First-principles data

Q: What does DFT (r2SCAN) give for Na2ThF6 (P321)?
A: The mean atomic volume is 13.1 Å^3/atom.

Q: What does DFT (r2SCAN) give for TlBaBr3 (Pnma)?
A: The mean atomic volume is 37.0 Å^3/atom.

Q: What does DFT (r2SCAN) give for Sr7Sb4 (C2/m)?
A: The mean atomic volume is 38.9 Å^3/atom.

Task: estimate the hybrid DFT (HSE06) result for triclinic Zn₂Hf₃Ta₂O₁₃ (P1).
Answer: mean atomic volume 11.1 Å^3/atom

Task: estimate the DFT (r2SCAN) result for Ti3Ru3SiSb2 (P-62m).
Answer: mean atomic volume 16.2 Å^3/atom

Task: estimate the r2SCAN+rVV10 result for rhombohedral bismuth orthoborate (R3).
Answer: mean atomic volume 13.1 Å^3/atom
As measured, BiBO3 (P21/c) has a volume of 13.07 Å³/atom (diffraction).

Q: What does DFT (r2SCAN) give for tetragonal WMn₄Ni (P4/mmm)?
A: The mean atomic volume is 13.5 Å^3/atom.

Q: What does r2SCAN+rVV10 give for rhombohedral Hg₃AlAsTe₃ (R3m)?
A: The mean atomic volume is 31.5 Å^3/atom.

Q: What does DFT (r2SCAN) give for orthorhombic ThCoIn (Pnma) (NSP calculation)?
A: The mean atomic volume is 21.0 Å^3/atom.

Task: estimate the r2SCAN+rVV10 result for monoclinic TiNb₃C₂ (Pm).
Answer: mean atomic volume 13.7 Å^3/atom

Q: What does DFT (r2SCAN) give for tetragonal Rb₂LaNb₂O₇Cl (P4/mmm)?
A: The mean atomic volume is 17.5 Å^3/atom.
Measurements on it find a volume of 17.33 Å³/atom (diffraction).

Task: estimate the DFT (r2SCAN) result for trigonal LiHfCuP₂ (P3m1).
Answer: mean atomic volume 15.6 Å^3/atom

Q: What does DFT (r2SCAN) give for orthorhombic Mn₂CoGe₂ (Pmma)?
A: The mean atomic volume is 14.3 Å^3/atom.

Task: estimate the r2SCAN+rVV10 result for tetragonal sodium lanthanum oxide (I4₁/amd).
Answer: mean atomic volume 16.2 Å^3/atom

Q: What does r2SCAN+rVV10 give for K3Zn2F7 (I4/mmm)?
A: The mean atomic volume is 14.2 Å^3/atom.
Experimentally, it has a volume of 14.60 Å³/atom (diffraction).

Task: estimate the r2SCAN+U result for trigonal KSrCrF₆ (P31c).
Answer: mean atomic volume 13.8 Å^3/atom

Task: estimate the rev-vdW-DF2 result for rhombohedral RhAsSe₃ (R-3).
Answer: mean atomic volume 22.7 Å^3/atom

Q: What does r2SCAN+D4 give for triclinic CNS₂F₅ (P-1)?
A: The mean atomic volume is 14.9 Å^3/atom.
Experimentally, it has a volume of 15.72 Å³/atom (diffraction).

Task: estimate the DFT (r2SCAN) result for hexagonal Ba₅Sb₃As (P6₃/mcm).
Answer: mean atomic volume 40.5 Å^3/atom

Task: estimate the DFT (r2SCAN) result for orthorhombic AlRuO₄ (Pnc2).
Answer: mean atomic volume 9.6 Å^3/atom

Task: estimate the r2SCANh result for CsLiS (P213).
Answer: mean atomic volume 27.0 Å^3/atom

Task: estimate the r2SCAN+U result for tetragonal Tl₂MnF₆ (P4/nmm).
Answer: mean atomic volume 17.4 Å^3/atom

Task: estimate the DFT (r2SCAN) result for Zr2Ni6Zn (C2/m).
Answer: mean atomic volume 13.0 Å^3/atom

Task: estimate the r2SCAN+rVV10 result for Mg2Cd3S5 (R3m).
Answer: mean atomic volume 24.0 Å^3/atom

Task: estimate the DFT-PBE result for rock-salt yttrium antimonide.
Answer: mean atomic volume 29.9 Å^3/atom
As measured, YSb (Fm-3m) has a volume of 29.28 Å³/atom (diffraction).

Task: estimate the DFT (r2SCAN) result for TiGaGe (Cmcm).
Answer: mean atomic volume 15.8 Å^3/atom

Task: estimate the DFT (r2SCAN) result for Ba8Sr4Au3 (P-3m1).
Answer: mean atomic volume 54.5 Å^3/atom

Task: estimate the r2SCAN+rVV10 result for Ta5WTe4 (C2/m) (no spin).
Answer: mean atomic volume 22.4 Å^3/atom

Task: estimate the r2SCAN+U result for hexagonal Rb₂MnVF₆ (P-6m2).
Answer: mean atomic volume 15.8 Å^3/atom

Q: What does DFT-PBE give for orthorhombic CaRu₂Ge₂ (Fddd)?
A: The mean atomic volume is 19.8 Å^3/atom.

Task: estimate the DFT (r2SCAN) result for monoclinic TcO(SO₄) (C2/c).
Answer: mean atomic volume 12.1 Å^3/atom

Q: What does HSE06+D3 give for α-molybdenum trichloride?
A: The mean atomic volume is 22.9 Å^3/atom.
In the lab, it shows a volume of 22.22 Å³/atom (diffraction).